Calculated properties

compound; space group; case; functional; remark; result; measured
Zr6CN5; P-3m1, no. 164; -; GGA-PBEsol; -; enthalpy of formation -1.78 eV per atom; -
Ga2Al2In3P7; Imm2, no. 44; -; GGA-PBEsol; -; B0 77 GPa; -
Ti2InN; P6_3/mmc, no. 194; -; GGA-PBEsol; -; V/N 14.0 Å³/atom; -
BaPdO3; P6_3mc, no. 186; +1.2% strain applied along the [11-20] axis; r²SCAN+D3(BJ)-ATM+SOC; -; V/N 15.0 Å³/atom; -
Rb2ZnCl2Br2; I4/mmm, no. 139; -; SCAN+rVV10; -; computed bandgap energy 3.32 eV; -
ordered In0.5Al0.5N; R3m, no. 160; +3% biaxial strain parallel to (10-10), zero out-of-plane strain; GW (G0W0 from PBE); -; computed minimum vertical band gap 1.272 eV; In0.5Al0.5N (alloy, wurtzite, P63mc): optical gap = 2.56 eV (film, sputtered on sapphire, degenerate n-type 10^20-10^21 cm-3, Burstein-Moss shifted)
ordered Sn1.25Si0.75C; P3m1, no. 156; -; PET-MAD-S 1.6 (machine-learned potential); -; V/N 17.5 Å³/atom; -
TiNiCuAl; P6_3mc, no. 186; -; r2SCAN meta-GGA; -; V/N 13.4 Å³/atom; -
NbRu4Al3; Pmmm; -; WC; -; mean density of states in a window of roughly ±0.2 eV centred on EF 0.582 states/eV per atom; -
NaBe4As3; P4/mmm, no. 123; -; GGA-PBEsol; without LO-TO splitting; highest optical phonon frequency at Γ 559 cm-1; -
Ce4Mn4SiGe3; I4mm; at 20 GPa; SG4; -; computed bandgap energy 0.00 eV; -
ordered Sn0.5Si0.125Ge0.375; Cm, no. 8; +1% strain applied along the [001] axis; GFN1-xTB (tight binding); -; V/N 27.3 Å³/atom; -
SrZn2Bi2; P-3m1, no. 164; -; BEEF-vdW; -; enthalpy of formation -0.32 eV per atom; -
LuO2; C2/m; -; DFT-LDA; -; V/N 11.6 Å³/atom; -
Sb2S2Se; R-3m, no. 166; -0.75% (0001) biaxial strain; optB86b-vdW; -; computed minimum vertical band gap 0.358 eV; Sb2S2Se (alloy, Pnma): band gap = 1.42 eV (film, optical transmission)
Sr2GeSe4; P2_1/m, no. 11; -; AM05; -; enthalpy of formation -1.37 eV per atom; -